Simulation summary

Crystal  Space group  Case  Functional  Result  observed
ordered Ge0.875Si0.125  #38  -  HSE06 hybrid DFT  theoretical minimum direct band gap 0.534 eV  -
tetragonal perovskite ZrSrO3  -  +1.2% biaxial strain parallel to (001)  DFT (PBEsol)  cell volume per atom 14.0 Å³/atom  unstrained ZrSrO3 (Pnma): volume = 13.79 Å³/atom (diffraction)